When TiS (P-6m2) is calculated with MS2, the atomic volume is 14.8 Å^3/atom. In experiments on TiS (R-3m), the volume is 14.86 Å³/atom (diffraction).